{"compound": "La3Ag3Bi4", "space_group": "I-43d", "method": "r2SCAN+rVV10", "gap slope with pressure [meV/GPa]": -2.9, "calculated gap slope with log volume [eV]": 0.19, "calculated least direct gap slope with log volume [eV]": -1.20, "hydrostatic bulk modulus [GPa]": 65.6}
{"compound": "SrPtV₂O₈", "space_group": "P-3m1, trigonal", "method": "DFT (r2SCAN)", "gap slope with pressure [meV/GPa]": 11.6, "calculated gap slope with log volume [eV]": -0.95, "calculated least direct gap slope with log volume [eV]": -1.01, "hydrostatic bulk modulus [GPa]": 81.9}
{"compound": "Pd₂S₃", "space_group": "Cmcm, orthorhombic", "method": "r2SCAN+rVV10", "gap slope with pressure [meV/GPa]": -29.7, "calculated gap slope with log volume [eV]": 0.85, "calculated least direct gap slope with log volume [eV]": 2.62, "hydrostatic bulk modulus [GPa]": 28.5}
{"compound": "Ga₂TeSe₄", "space_group": "I4/m, tetragonal", "method": "r2SCAN+rVV10", "gap slope with pressure [meV/GPa]": 7.3, "calculated gap slope with log volume [eV]": -0.19, "calculated least direct gap slope with log volume [eV]": 2.03, "hydrostatic bulk modulus [GPa]": 25.8}
{"compound": "BaTiO₃", "space_group": "Amm2, orthorhombic", "method": "DFT (r2SCAN)", "gap slope with pressure [meV/GPa]": -41.4, "calculated gap slope with log volume [eV]": 4.61, "calculated least direct gap slope with log volume [eV]": 8.90, "hydrostatic bulk modulus [GPa]": 111, "observed": "bulk modulus 116 GPa (orthorhombic perovskite, 225 K, high-pressure neutron powder diffraction)"}
{"compound": "Cu2MgO4", "space_group": "I41/amd", "method": "DFT (r2SCAN)", "gap slope with pressure [meV/GPa]": -29.3, "calculated gap slope with log volume [eV]": 1.93, "calculated least direct gap slope with log volume [eV]": 2.12, "hydrostatic bulk modulus [GPa]": 65.7}
{"compound": "Ga₂CrVO₆", "space_group": "R3, rhombohedral", "method": "r2SCAN+U", "gap slope with pressure [meV/GPa]": -4.4, "calculated gap slope with log volume [eV]": 1.01, "calculated least direct gap slope with log volume [eV]": 0.67, "log moment slope with log volume": 0.14, "hydrostatic bulk modulus [GPa]": 228}
{"compound": "PbTiO₃", "space_group": "P2₁/m, monoclinic", "method": "r2SCAN+rVV10", "gap slope with pressure [meV/GPa]": -38.6, "calculated gap slope with log volume [eV]": 1.51, "calculated least direct gap slope with log volume [eV]": 1.33, "hydrostatic bulk modulus [GPa]": 39.2, "observed": "PbTiO3 (tetragonal perovskite, P4mm): bulk modulus 82.4 GPa (Birch-Murnaghan fit, K0' assumed 4.0, X-ray diffraction compression)"}
{"compound": "NaZn2(SO3)2(OH)·H2O", "space_group": "P-1", "method": "r2SCAN+rVV10", "gap slope with pressure [meV/GPa]": 7.4, "calculated gap slope with log volume [eV]": -0.36, "calculated least direct gap slope with log volume [eV]": -0.39, "hydrostatic bulk modulus [GPa]": 47.7}
{"compound": "Gd₂CF₂", "space_group": "P-3m1, trigonal", "method": "DFT (r2SCAN)", "gap slope with pressure [meV/GPa]": -4.3, "calculated gap slope with log volume [eV]": 0.51, "calculated least direct gap slope with log volume [eV]": 0.25, "log moment slope with log volume": 0.02, "hydrostatic bulk modulus [GPa]": 119}
{"compound": "BaHo₂S₄", "space_group": "Pnma, orthorhombic", "method": "r2SCAN+rVV10", "remark": "4f levels left out", "gap slope with pressure [meV/GPa]": -39.7, "calculated gap slope with log volume [eV]": 2.69, "calculated least direct gap slope with log volume [eV]": 2.69, "hydrostatic bulk modulus [GPa]": 67.8}
{"compound": "SrAg₂SiSe₄", "space_group": "I222, orthorhombic", "method": "r2SCAN+rVV10", "gap slope with pressure [meV/GPa]": -36.8, "calculated gap slope with log volume [eV]": 1.60, "calculated least direct gap slope with log volume [eV]": 1.92, "hydrostatic bulk modulus [GPa]": 43.5}
{"compound": "KSi₂O₄(OH)", "space_group": "C2/m, monoclinic", "method": "DFT (r2SCAN)", "gap slope with pressure [meV/GPa]": 107, "calculated gap slope with log volume [eV]": -3.56, "hydrostatic bulk modulus [GPa]": 33.2}
{"compound": "Ba₃Ca₄Sn₄", "space_group": "Immm, orthorhombic", "method": "DFT (r2SCAN)", "gap slope with pressure [meV/GPa]": -18.4, "calculated gap slope with log volume [eV]": 0.56, "calculated least direct gap slope with log volume [eV]": -0.40, "hydrostatic bulk modulus [GPa]": 30.4}
{"compound": "C₁₂H₁₂Cl₂CoN₂", "space_group": "P-1, triclinic", "method": "r2SCAN+rVV10", "gap slope with pressure [meV/GPa]": -30.0, "calculated gap slope with log volume [eV]": 0.43, "calculated least direct gap slope with log volume [eV]": 0.39, "log moment slope with log volume": 0.03, "hydrostatic bulk modulus [GPa]": 14.3}
{"compound": "C18H14Cl4N2O6", "space_group": "P-1", "method": "r2SCAN+rVV10", "gap slope with pressure [meV/GPa]": 0.6, "calculated gap slope with log volume [eV]": -0.01, "calculated least direct gap slope with log volume [eV]": 0.32, "hydrostatic bulk modulus [GPa]": 14.6}
{"compound": "AgMgPt₂O₆", "space_group": "Cmmm, orthorhombic", "method": "DFT (r2SCAN)", "gap slope with pressure [meV/GPa]": 1.2, "calculated gap slope with log volume [eV]": -0.23, "calculated least direct gap slope with log volume [eV]": -0.83, "log moment slope with log volume": 0.02, "hydrostatic bulk modulus [GPa]": 185}
{"compound": "CsPrS₂", "space_group": "R-3m, rhombohedral", "method": "r2SCAN+rVV10", "remark": "4f levels left out", "gap slope with pressure [meV/GPa]": -39.9, "calculated gap slope with log volume [eV]": 1.72, "calculated least direct gap slope with log volume [eV]": 1.87, "hydrostatic bulk modulus [GPa]": 43.2}
{"compound": "C₂₀H₁₆Cl₂N₄O₈Pt", "space_group": "P-1, triclinic", "method": "r2SCAN+rVV10", "gap slope with pressure [meV/GPa]": -62.8, "calculated gap slope with log volume [eV]": 1.05, "calculated least direct gap slope with log volume [eV]": 0.54, "hydrostatic bulk modulus [GPa]": 16.7}
{"compound": "K₂SnBr₆", "space_group": "P4/mnc, tetragonal", "method": "r2SCAN+rVV10", "gap slope with pressure [meV/GPa]": -18.4, "calculated gap slope with log volume [eV]": 0.32, "calculated least direct gap slope with log volume [eV]": 0.32, "hydrostatic bulk modulus [GPa]": 17.1, "observed": "K2SnBr6 (phase not stated): bulk modulus 12.5 GPa"}
{"compound": "Sr₄CaS₅", "space_group": "I4/mmm, tetragonal", "method": "r2SCAN+rVV10", "gap slope with pressure [meV/GPa]": -38.3, "calculated gap slope with log volume [eV]": 2.13, "calculated least direct gap slope with log volume [eV]": 2.07, "hydrostatic bulk modulus [GPa]": 55.7}
{"compound": "CrO₃", "space_group": "C2/c, monoclinic", "method": "r2SCAN+rVV10", "gap slope with pressure [meV/GPa]": -119, "calculated gap slope with log volume [eV]": 1.78, "calculated least direct gap slope with log volume [eV]": 1.28, "hydrostatic bulk modulus [GPa]": 15.0}
{"compound": "Ca₂Ga₂GeO₇", "space_group": "P2₁, monoclinic", "method": "DFT (r2SCAN)", "gap slope with pressure [meV/GPa]": 32.8, "calculated gap slope with log volume [eV]": -3.08, "calculated least direct gap slope with log volume [eV]": -2.40, "hydrostatic bulk modulus [GPa]": 93.9}
{"compound": "C₈H₂₄Cl₂CuN₄O₈", "space_group": "P-1, triclinic", "method": "r2SCAN+rVV10", "gap slope with pressure [meV/GPa]": -12.8, "calculated gap slope with log volume [eV]": 0.18, "calculated least direct gap slope with log volume [eV]": -1.29, "hydrostatic bulk modulus [GPa]": 14.4}